With PBE0@PBE, we obtain for rhombohedral WS2 (-4.5% biaxial strain in the (0001) plane, other dimensions held) a calculated min. direct gap of 3.366 eV. When unstrained WS2 (3R, R3m) is measured, the smallest direct gap is 2.06 eV (77 K, A exciton transition energy, exciton binding not added).
With LDA, we obtain for a sheet of BiSbSeTe2 a calculated min. direct gap of 1.092 eV.
With HSE06, we obtain for triclinic LiGaMo2O8 [P-1, No. 2] a calculated min. direct gap of 5.093 eV.
Calculations on zircon-type LaVO4 (+3% biaxial strain in the (100) plane) with HSE06 yield a calculated min. direct gap of 4.447 eV.
With GW (G0W0 from PBE), we obtain for rock-salt LiI (at 4 GPa) a calculated min. direct gap of 6.569 eV. Measurements on LiI (Fm-3m) at ambient pressure find a band gap of 6.0 eV.
With LDA, we obtain for orthorhombic ordered Ga1.5Al0.5BN3 [Amm2, No. 38] a calculated min. direct gap of 2.146 eV.
Calculations on monoclinic GaAl2BN4 [Pm, No. 6] with HSE03 yield a calculated min. direct gap of 4.623 eV.
With GGA-PBEsol, we obtain for SnSi6C7 [R3m] (-1% biaxial strain in the (0001) plane) a calculated min. direct gap of 2.136 eV.
Calculations on a sheet of FePTe3 with rSCAN yield a calculated min. direct gap of 0.569 eV.
Calculations on cubic SrTiO3 with mBJ yield a calculated min. direct gap of 3.270 eV. Experimentally, it has a smallest direct gap of 3.85 eV (spectroscopic ellipsometry at room temperature).
Calculations on trigonal Ti5SiC6 [P31m, No. 157] (on the lattice of Sn5SiC6) with GGA-PBEsol yield a calculated min. direct gap of 1.159 eV.
With HSE06, we obtain for tetragonal CaPb2Zr3O9 [P4mm, No. 99] (-0.5% biaxial strain in the (001) plane) a calculated min. direct gap of 4.605 eV.
With HSE06@PBE, we obtain for Ga2AlP3 [I-4m2] a calculated min. direct gap of 2.502 eV.
Calculations on InAlPSb [Pmm2] (+4.5% shear strain between [010] and [100]) with GGA-PBE yield a calculated min. direct gap of 0.190 eV.
With revPBE+D3, we obtain for monoclinic SeS [P2, No. 3] a calculated min. direct gap of 0.979 eV.
Calculations on tetragonal CdSc2Te4 [I-4, No. 82] (-4.5% uniaxial strain along [001]) with HSEsol yield a calculated min. direct gap of 2.610 eV.
Calculations on zinc-blende CdO with HSE06 yield a calculated min. direct gap of 0.978 eV. When CdO (phase not stated) is measured, the smallest direct gap is 2.28 eV (100 K, thermoreflectance).
Calculations on trigonal RbLiSO [P3m1, No. 156] with HSE06@PBE yield a calculated min. direct gap of 2.083 eV.
With GFN1-xTB (tight binding), we obtain for hexagonal ordered W0.5Mo0.5Se2 [P-6m2, No. 187] (+2% biaxial strain in the (0001) plane, other dimensions held) (remark: doubtful: it relaxed to a cell whose proportions differ from the given one's by over 8%) a calculated min. direct gap of 1.098 eV. As measured, unstrained W0.5Mo0.5Se2 (alloy, P63/mmc) has a smallest direct gap of 1.56 eV (optical absorption at room temperature).
With GW (G0W0 from PBE), we obtain for wurtzite ZnS [P63mc, No. 186] a calculated min. direct gap of 3.409 eV. In the lab, it shows a band gap of 3.91 eV (2H, 2 K, gap at Gamma).
With HSE06@PBE, we obtain for monoclinic GaBAl4N6 [Cm, No. 8] a calculated min. direct gap of 5.282 eV.
With HSE06@PBE, we obtain for trigonal Tl2As2SnS6 [P-3, No. 147] (+1.2% biaxial strain in the (0001) plane) a calculated min. direct gap of 1.596 eV. Measurements on unstrained Tl2As2SnS6 (P-3) find a band gap of 1.68 eV (powder, diffuse reflectance).
Calculations on AlSb with HSE06 yield a calculated min. direct gap of 2.383 eV. In the lab, it shows a smallest direct gap of 2.3 eV (zincblende, 295 K, critical point E0, electroreflectance).
Calculations on rhombohedral Y2Sc2GaN5 [R3m, No. 160] with GGA-PBEsol yield a calculated min. direct gap of 1.049 eV.